- trigonal Al6CuPt2 in P-3m1: MACE-MPA-0 (machine-learned potential) atomic volume 17 Å³/atom
- tetragonal HgK2Te4Ti in I-42m, -1.5% (001) biaxial strain: MACE-MPA-0+D3(BJ) (machine-learned potential) atomic volume 32 Å³/atom
- VWN2 in Pmn21, +1.5% biaxial strain in the (001) plane: r2SCAN meta-GGA atomic volume 11 Å³/atom
- tetragonal Co2GeSi in P4/mmm, at 8 GPa: GGA-PBE atomic volume 11 Å³/atom
- monoclinic Ge2MgO6Zn in Cm: rigid-ion Morse (force field) atomic volume 11 Å³/atom
- monoclinic As6Ga2In3Sc in Cm: GGA-PBEsol atomic volume 26 Å³/atom
- monoclinic Ge2NbSi2Ti in C2, -0.8% (100) biaxial strain: PET-MAD-S 1.6 (machine-learned potential) atomic volume 15 Å³/atom
- tetragonal BaHf2O6Sr in P4/mmm, +1.6% (001) biaxial strain: GGA-PBE atomic volume 15 Å³/atom
- trigonal Al4SSe2Te in P3: PBE+D3(BJ) atomic volume 25 Å³/atom
- Mg2GeSiO6 in Cc, +1.2% biaxial strain in the (010) plane: SevenNet-0 (machine-learned potential) atomic volume 11 Å³/atom
- rhombohedral ClHg2P in R3m: PET-OMat-S (machine-learned potential) atomic volume 30 Å³/atom
- InGa3Sb4 in Amm2: r2SCAN meta-GGA atomic volume 30 Å³/atom
- rhombohedral FeNi4Ru3 in R-3m, at 2.5 GPa: RPBE atomic volume 12 Å³/atom
- monoclinic GeHfN8Si4 in Pm, [010] axis strained uniaxially by +1.5%: GGA-PBEsol atomic volume 12 Å³/atom
- 19H-carborundum, +1.2% (0001) biaxial strain: CHGNet 0.3.0+D3(BJ) (machine-learned potential) atomic volume 10 Å³/atom; vs experiment: unstrained SiC (P3m1): volume = 10.34 Å³/atom (diffraction)
- hexagonal NbSSe in P-6m2, [0001] axis strained uniaxially by +3%: DFT-LDA atomic volume 20 Å³/atom
- orthorhombic MoSe8W3 in Pmm2: GFN1-xTB (tight binding) atomic volume 19 Å³/atom
- rhombohedral Cd2SeTe in R3m: PBE+D3(BJ) atomic volume 32 Å³/atom
- tetragonal lanthanum orthotantalate in I-4m2, [110] axis strained uniaxially by +1%: PET-MAD-S 1.6 (machine-learned potential) atomic volume 16 Å³/atom; vs experiment: unstrained LaTaO4 (Cmc21): volume = 13.72 Å³/atom (diffraction)
- pyrite-type palladium disulfide: GGA-PBEsol atomic volume 17 Å³/atom; vs experiment: PdS2 (Pbca): volume = 18.99 Å³/atom (diffraction)
- rhombohedral BiFe2LaO6 in R3, -2% (0001) biaxial strain: SevenNet-0 (machine-learned potential) atomic volume 12 Å³/atom
- cubic Ag3Sb in Pm-3m, at 20 GPa: GGA-PBEsol atomic volume 16 Å³/atom; vs experiment: Ag3Sb (Pmm2) at ambient pressure: volume = 18.93 Å³/atom (diffraction)
- tetragonal CrO6W in P4/mmm: GGA-PBEsol atomic volume 13 Å³/atom
- trigonal Ge2Pb in P-3m1: GGA-PBE atomic volume 30 Å³/atom
- VNbTa2Si2 in Amm2, at 6 GPa: DFT-LDA atomic volume 15 Å³/atom
- Bi3SbSe3Te3 in Cm: GFN1-xTB (tight binding) atomic volume 28 Å³/atom
- rhombohedral GaInN2 in R-3m, -1.2% (0001) biaxial strain: PET-MAD-S 1.6 (machine-learned potential) atomic volume 11 Å³/atom
- CsAgO in I4/mmm, at 2 GPa: MACE-MPA-0 (machine-learned potential) atomic volume 26 Å³/atom; vs experiment: CsAgO (I4/mmm) at ambient pressure: volume = 26.96 Å³/atom (diffraction)
- tetragonal CoMnNi6 in P4/mmm, [001] axis strained uniaxially by -1%: MEAM (force field) atomic volume 11 Å³/atom
- tetragonal Hf2O9Pb3Zr in P4/mmm: SevenNet-l3i5 (machine-learned potential) atomic volume 15 Å³/atom
- monoclinic Cu2O10Se2Tl in C2/m, -1.5% (001) biaxial strain: DFT-LDA (remark: doubtful) atomic volume 13 Å³/atom
- rhombohedral As3Hg6P in R-3m: DFT-LDA atomic volume 25 Å³/atom